{"compound": "Sc2TaNbO8", "space_group": "Cmmm", "system": "(010) surface, 6.9 Å film", "method": "GGA-PBE", "VBM depth below vacuum [eV]": 7.01}
{"compound": "rhombohedral GaS", "space_group": "R-3m, no. 166", "system": "two-dimensional structure, 3 layers", "method": "DFT-LDA", "VBM depth below vacuum [eV]": 5.84, "observed": "GaS (P63/mmc): ionisation energy 6.5 eV (ultraviolet photoemission in ultrahigh vacuum)"}
{"compound": "InGaNAs", "space_group": "R3m", "system": "(11-20) surface, 7.4 Å film", "method": "PBE+D3(BJ)", "VBM depth below vacuum [eV]": 4.58}
{"compound": "monoclinic GeSi2N4", "space_group": "P2_1/m, no. 11", "system": "(010) slab, 7.4 Å film", "method": "GGA-PBEsol", "VBM depth below vacuum [eV]": 5.89}
{"compound": "monoclinic GaNbO4", "space_group": "C2/m, no. 12", "system": "(001) slab, 18.9 Å film", "method": "HSE06@PBE", "VBM depth below vacuum [eV]": 8.10}
{"compound": "trigonal CuI", "space_group": "P3m1, no. 156", "system": "two-dimensional structure, 4 layers", "method": "DFT-LDA", "remark": "doubtful", "VBM depth below vacuum [eV]": 4.98, "observed": "CuI (F-43m): ionisation energy 6 eV (photoemission threshold)"}
{"compound": "LaLuO3", "system": "thin (11-20)-oriented layer, about 8 Å thick (on the ordered crystal's own axes), with Y for the outermost La", "method": "GGA-PBE", "VBM depth below vacuum [eV]": 4.43}
{"compound": "hexagonal ZrMoN2", "space_group": "P-6m2, no. 187", "system": "(11-20) slab, 4.5 Å film", "method": "r²SCAN", "VBM depth below vacuum [eV]": 3.44}